Calculated properties

FeCo2Pt5 in Pbam; HSE06; theoretical energy band gap: 0.00 eV
RbMnAuS2 in Cmme; HSE06; theoretical energy band gap: 2.40 eV
InSn4As5 in R3m; r2SCAN+rVV10; theoretical energy band gap: 0.39 eV
(H3O)BF4 in P-1; HSE06; theoretical energy band gap: 10.40 eV
SrV2TeO8 in C2/m; r²SCAN; theoretical energy band gap: 1.82 eV
PbCdTeO6 in P-31c; HSE06; theoretical energy band gap: 2.19 eV
Sc4GaS3 in I4/mmm; r²SCAN; theoretical energy band gap: 0.00 eV
SrCaPt8B2 in P6/mmm; r²SCAN; theoretical energy band gap: 0.00 eV
CoRhPd in P3m1; HSE06; theoretical energy band gap: 0.00 eV
EuCl2·2H2O in C2/c; HSE06; theoretical energy band gap: 3.49 eV
C12H10CoN2O6 in C2/c; HSE06; theoretical energy band gap: 3.31 eV
Na3Sn2ClF6 in R-3c; HSE06; theoretical energy band gap: 4.23 eV; vs lab value: optical gap 3.88 eV (UV-vis-NIR diffuse reflectance edge)
BiCo2BP2O10 in P21/m; HSE06; theoretical energy band gap: 4.92 eV
Ni(VO)2(PO4)2 in P21/c; HSE06; theoretical energy band gap: 3.37 eV
ErCuW2O8 in P2/c; r²SCAN (remark: 4f levels left out); theoretical energy band gap: 1.10 eV
TlFe2Br8 in C2/m; HSE06; theoretical energy band gap: 0.87 eV